DFT results

With HSE06, we obtain for Si₂CN₄ [No. 41] a calculated Eg of 5.79 eV.
With r²SCAN, we obtain for ScFeSr₄O₈ [No. 123] a calculated Eg of 0.00 eV.
With r2SCAN+rVV10, we obtain for FeAgBa₂S₄ [No. 11] a calculated Eg of 1.14 eV.
Calculations on Fe2OF3 [C2/m] with r2SCAN+rVV10 yield a calculated Eg of 0.00 eV.
With HSE06, we obtain for Au₂RbCsO₂ [No. 71] a calculated Eg of 2.64 eV.
With HSE06, we obtain for CsSbBr₆ [No. 15] a calculated Eg of 2.05 eV.
Calculations on Sr2H3(NH2) [Imm2] with HSE06 yield a calculated Eg of 4.35 eV.
Calculations on GaIn₄P₅ [No. 82] with HSE06 yield a calculated Eg of 1.57 eV. In the lab, Ga0.2In0.8P (alloy, F-43m) shows a band gap of 1.54 eV (single crystal, 300 K, direct, absorption).
Calculations on HfBa₂OF₆ [No. 63] with r²SCAN yield a calculated Eg of 3.47 eV.
With HSE06, we obtain for Zn₃KCs₂As₃ [No. 193] a calculated Eg of 1.12 eV.
Calculations on PtCuKCl₆ [No. 146] with HSE06 yield a calculated Eg of 1.29 eV.
Calculations on Ag₂RbAsS₄ [No. 121] with HSE06 yield a calculated Eg of 1.76 eV.
With r²SCAN, we obtain for AlPb₂SbO₆ [No. 225] a calculated Eg of 2.68 eV.
With HSE06, we obtain for magnesium indium telluride (MgIn₂Te₄) [No. 121] a calculated Eg of 1.53 eV.
Calculations on half-Heusler ScNiBi [F-43m] with HSE06 yield a calculated Eg of 0.26 eV.
With r2SCAN+rVV10, we obtain for PbCa₄O₅ [No. 166] (no spin) a calculated Eg of 2.44 eV.
Calculations on BiLiTe₂ [No. 141] with HSE06 with spin-orbit coupling yield a calculated Eg of 0.00 eV.
With HSE06, we obtain for LiLa2RuO6 [P21/c] a calculated Eg of 2.55 eV.
Calculations on KBrF4 [P4/mmm] with PBE0 yield a calculated Eg of 5.70 eV.
Calculations on cerussite (lead(II) carbonate) with HSE06 yield a calculated Eg of 4.63 eV. In experiments on it, the band gap is 4.4 eV.
With HSE06, we obtain for CsBe3SeI5 [C2] a calculated Eg of 4.41 eV.
Calculations on Si₈SbAs [No. 160] with r2SCAN+rVV10 yield a calculated Eg of 0.51 eV.
With r2SCANh, we obtain for SnMg₂SiP₄ [No. 121] a calculated Eg of 1.46 eV.
With HSE06, we obtain for InSb2Se4Br [C2/m] a calculated Eg of 1.60 eV. Experiment gives it a band gap of 1.35 eV (UV-vis diffuse reflectance).
Calculations on niobium(IV) oxide (NbO₂) [No. 14] with r²SCAN yield a calculated Eg of 0.41 eV. In experiments on NbO2 (I41/a), the band gap is 0.88 eV.
Calculations on HgMg₂F₆ [No. 162] with HSE06 yield a calculated Eg of 5.00 eV.
With HSE06, we obtain for Ba₂OICl [No. 46] a calculated Eg of 4.27 eV.
With HSE06, we obtain for Bi₂ErO₄Cl [No. 123] (remark: 4f levels left out) a calculated Eg of 2.41 eV.
With r²SCAN, we obtain for GaAu₂Sc [No. 225] a calculated Eg of 0.00 eV.
Calculations on Hg₄Sc₃C [No. 166] with r²SCAN yield a calculated Eg of 0.00 eV.
With HSE06, we obtain for Na6CeO5 [I4mm] a calculated Eg of 4.14 eV.
Calculations on V₃Mg₅O₈ [No. 5] with r2SCAN+U yield a calculated Eg of 2.35 eV.